Simulation summary

H2MoO3 [Cc]; r²SCAN+D4; volume 10.6 Å³/atom
Br3Cl2CoMo [P-1]; r²SCAN+rVV10; largest atomic moment 2.40 μB; magnetisation 0.00 T
CsLiCd3O4 [Pm]; r2SCAN; density 6.20 g/cm³; energy above competing phases 32 meV/atom; cohesive energy 3.22 eV/atom
LiNbO3 (LN) [Cmcm]; r²SCAN+rVV10; magnetic moment 0.00 μB/atom
YFe3 intermetallic [Pm-3m]; r2SCAN; density 6.76 g/cm³; energy above competing phases 435 meV/atom; cohesive energy 4.11 eV/atom; states at Fermi level 0.56 per eV per atom
potassium copper nickel fluoride KCuNiF6 [P4/nmm]; r2SCAN; volume 12.8 Å³/atom
sodium aluminum germanide NaAlGe [P4/nmm]; PBE; shear modulus 21 GPa; Young's modulus 52 GPa
CdGeNa2S4 [I-4]; HSEsol; computed band gap 3.42 eV
F3MoNa3O3 [R3]; HSE06; computed least direct gap 5.75 eV
IrBe [Pm-3m]; PBE; formation energy -0.55 eV/atom
cobalt manganese iron oxide CoMn2Fe3O8 [P-1]; r2SCAN; volume 10.5 Å³/atom
magnesium nickel oxide Mg2NiO3 [Immm]; r²SCAN+U; volume 9.2 Å³/atom
B2 silver(I) chloride; HSE06; volume 20.1 Å³/atom [measured: AgCl (Fm-3m): volume = 21.33 Å³/atom (diffraction)]
Mn2O6Sb [P42/mnm]; r²SCAN+U; density 5.76 g/cm³; energy above competing phases 8 meV/atom; states at Fermi level 0.10 per eV per atom
WFe4Al3 intermetallic [Im-3m]; r2SCAN (remark: the magnetic order is undecided); largest atomic moment 0.21 μB; magnetisation 0.10 T; size of the spin polarisation at Fermi level 61 %; lead of parallel spins over the best other order 0.0 meV per magnetic atom
scheelite-type thorium germanate; PBEsol; magnetic moment 0.00 μB/atom
sodium europium titanium oxide Na2Eu2Ti3O10 [I4/mmm]; r2SCAN; density 5.26 g/cm³; cohesive energy 5.94 eV/atom; states at Fermi level 0.36 per eV per atom
bismuth gallium oxide Bi2GaO6 [P42/mnm]; r2SCAN; formation energy -1.22 eV/atom
Cu3FePdO8 [Cm]; r2SCAN; magnetic moment 0.00 μB/atom
ClMg2P [I-42d]; r²SCAN+rVV10; computed band gap 2.32 eV
zirconium titanium tantalum boride ZrTiTaB6 [P6mm]; r2SCAN; formation energy -0.96 eV/atom
K2GeO3 (potassium metagermanate) [Cmc21]; r²SCAN+U; density 3.05 g/cm³ [measured: K2GeO3 (phase not stated): density = 3.4 g/cm³ (294.65 K)]
RbLa2Br4Cl [I4/mcm]; r2SCAN; magnetic moment 0.00 μB/atom
palmierite-type Ba3Nb2O8 [R-3m]; r2SCAN; volume 17.4 Å³/atom [measured: volume = 17.29 Å³/atom (diffraction)]